First-principles data

Crystal	Symmetry	Case	Method	Cell volume per atom [Å3/atom]	measured
VW2Mo5	I4/mmm	-	DFT (r2SCAN)	15.4	-
ScHfRuCu	F-43m	-	DFT (LDA)	15.9	-
RbLiWO4	I-4	-3.6% uniaxial strain along [001]	DFT (r2SCAN)	18.2	-
CsNaAuBi	Ama2	-	DFT (r2SCAN)	39.1	-
InGaAsSb	P21/m	-	DFT (r2SCAN)	24.7	-
thortveitite-type Y2Si2O7	-	+1.5% biaxial strain in the (100) plane	r²SCAN+D3(BJ)	13.2	unstrained Y2Si2O7 (C2/m): volume = 12.91 Å³/atom (100 K, diffraction)
Mg2ZnC3N6	C2/m	at 16 GPa	MACE-MPA-0 (machine-learned potential)	9.7	-
BaZrO3	R-3c	-	MACE-MPA-0+D3(BJ) (machine-learned potential)	15.2	BaZrO3 (Pm-3m): volume = 14.73 Å³/atom (diffraction)
CN	Pnnm	+1% uniaxial strain along [010]	DFT (r2SCAN)	6.2	-
GaAl5P3Bi3	Pmm2	-	DFT (PBEsol)	25.4	-
CsInBr3	Imm2	-	DFT (r2SCAN)	45.0	-
ScSnN	P-6m2	-	DFT (PBEsol)	16.9	-
Ti2MoCN2	I4/mmm	-	PET-OMAD-S (machine-learned potential)	9.6	-
KRhTe2	P-3m1	-	revM06	27.8	-
TaVWRu	P4mm	-4.5% uniaxial strain along [110]	DFT (r2SCAN)	14.9	-
MgCd2O3	P-3m1	-1.5% biaxial strain in the (0001) plane	DFT (PBEsol)	11.6	-
CaSn2	P-3m1	-	DFT (r2SCAN)	30.4	-
Zr2PdAl3	R-3m	-	MACE-MPA-0 (machine-learned potential)	17.4	-
ZrAgIn2	P4/mmm	-	TM	20.3	-
Ti3Ru	Immm	-	hybrid DFT (HSE06)	15.6	-
YScInN3	P3m1	-0.75% biaxial strain in the (10-10) plane	DFT (PBEsol)	12.5	-
Hf3C2P	P-3m1	-	DFT (r2SCAN)	14.2	-
NiAs-type MgSe	-	+0.75% biaxial strain in the (0001) plane	AM05	21.1	-
Pt2NiCuAl2	R3m	-	rMS-RPBEl	16.2	-